Simulation summary

MoSSe [P6̄m2], (0001)-plane biaxial strain: +3% / PBE+D3(BJ) (remark: doubtful: the gap is so narrow that the bands may be crossed or inverted) / calculated lowest direct bandgap: 0.564 eV
AgAlMn2O6 [P4/mmm] / PBEsol (remark: doubtful: it includes the strain energy of another functional's geometry) / formation energy from the elements: -1.34 eV per atom
Mn3FeF8 [P2/m] / SevenNet-l3i5 (machine-learned potential) / Voigt–Reuss–Hill shear modulus: 25.31 GPa / VRH Young's modulus: 68.49 GPa / Poisson's ratio (Hill): 0.353 / longitudinal sound speed in the polycrystalline material: 5.408 km/s / aggregate shear-wave velocity VS: 2.577 km/s / Debye temperature (elastic): 362.1 K
C₂MoV [Pmma], (010)-plane biaxial strain: +1.5% / PBE / volume per atom: 10.2 Å³/atom
CHf₄P₄ [I4/mmm], (001)-plane biaxial strain: -2.4% / PBEsol / strain along the (001) plane normal: 3.028 %
AsCdClPb [P3m1], P = 4.5 GPa / rev-vdW-DF2 / unit cell dimension a: 3.429 Å / c lattice constant: 19.01 Å / crystal density: 7.379 g/cm³ / mean NN distance: 2.802 Å / minimum first-shell distance around Pb: 2.823 Å / distance from lead to the furthest atom in its first coordination sphere: 3.429 Å
Mo₃ReS₄Se₄ [P3m1], P = 1 GPa / LDA / density of states N(E) averaged over approximately EF ± 0.4 eV: 0.253 states/eV per atom / maximum local spin moment: 0.000 Bohr magnetons
IrKLaO₄ [I4mm] / SevenNet-l3i5 (machine-learned potential) / lowest optical phonon frequency at Γ (imaginary shown as negative): 59.82 cm-1
O₃PtZn [Cmcm] / PBE / effective mass of electrons: 0.97 m_e
GeO₄Si [C2], -4.5% strain along [001], no Poisson relaxation / PBE / E_strained − E_unstrained: 6.783 meV/atom / uniaxial normal stress (compression negative): -2.919 GPa
FLi [Fm3̄m] / PBE / crystal density: 2.577 g/cm³ / mean NN distance: 2.029 Å / unit cell dimension a: 4.059 Å / Li-site bond length averaged over the 6 nearest neighbours: 2.029 Å [lab value: density = 2.64 g/cm³ (single crystal, 295.4 K), a = 4.02 Å (X-ray diffraction)]
As₃B₄Sb [Cm], -3% (001) biaxial strain, out-of-plane dimension fixed / GFN1-xTB (tight binding) / E_strained − E_unstrained: 31.53 meV/atom / mean in-plane stress σ∥ (positive = tensile): -13.15 GPa
BFeO₄Sr [Ccc2] / PBE+U / formation energy from the elements: -2.66 eV per atom
SSn₅Te₄ [I4/mmm] / AM05 / lowest optical phonon frequency at Γ (imaginary shown as negative): -88.98 cm-1
Pb₄S₂SeTe [Pmm2] / rev-vdW-DF2 (remark: doubtful: the gap is so narrow that the bands may be inverted) / effective mass of electrons: 0.19 m_e
TeTl [I4/mcm] / PET-OMAD-S (machine-learned potential) / formation energy from the elements: -0.21 eV per atom [lab value: formation enthalpy = -45 kJ/mol, or -0.233 eV per atom (at 298 K, by electromotive force measurements)]
alpha-Sn / r2SCAN / volume per atom: 35.4 Å³/atom [lab value: volume = 34.19 Å³/atom (diffraction)]
Ge₃N₁₆Si₆Sn₃ [P1], -2.25% (010) biaxial strain, out-of-plane dimension fixed / PBEsol / effective mass of electrons: 0.36 m_e
NbO₆Pb₂Zr [P4/mmm], +1.2% uniaxial strain parallel to [100] / PBEsol / c lattice constant: 4.090 Å / crystal density: 8.404 g/cm³ / mean NN distance: 2.186 Å / minimum first-shell distance around Pb: 2.865 Å / distance from lead to the furthest atom in its first coordination sphere: 2.927 Å / mean transverse normal strain: -0.522 %
Al₂Pt [I4/mcm], fixed Al₂Cu cell / LDA / density of states N(E) averaged over approximately EF ± 0.4 eV: 0.309 states/eV per atom
AsGe₂TaTe₅ [P3m1] / optB88-vdW / calculated E_gap: 0.00 eV
GeO₆SnZn₂ [R3], (101̄0)-plane biaxial strain: -0.8% / PBEsol (remark: doubtful) / directional harmonic mean hole mass ⟨1/mh*⟩⁻¹: 2.695 m_e
GaIn₂N₈Sc₅ [Cm], +0.75% uniaxial strain parallel to [100] / LAK / effective mass of electrons: 0.48 m_e
Al₂CuTi [R3m] / PET-OMat-S (machine-learned potential) / elastic tensor component C44: 43.49 GPa / Poisson's ratio (Hill): 0.334 / longitudinal sound speed in the polycrystalline material: 5.815 km/s / aggregate shear-wave velocity VS: 2.905 km/s / Debye temperature (elastic): 390.7 K